DFT results

Compound	Symmetry	Case	Functional	Atomic volume [Å^3/atom]	experiment
TaCrMo4N6	P3m1	-	PET-OMat-S (machine-learned potential)	10	-
CuAu-I ordered InGaAs2	P-4m2	at 4.5 GPa	revTPSS	24	-
tetragonal TaAs	I4$_1$md, tetragonal	-	r2SCAN meta-GGA	17	-
cubic GeSe	-	-	DFT (PBE)	23	GeSe (Pnma): volume = 22.57 Å³/atom (diffraction)
ScInGa2O6	R3	-1.5% biaxial strain in the (0001) plane	PET-OMAD-S (machine-learned potential)	11	-
rhombohedral Cd$_2$AsCl	R3m, rhombohedral	-	DFT-LDA	27	-
rhombohedral Ag$_2$AlBZrO$_6$	R3m, rhombohedral	-	DFT (PBE)	13	-
monoclinic Mo$_4$Ti$_4$C$_5$	Cm, monoclinic	+1% (010) biaxial strain	r2SCAN meta-GGA	12	-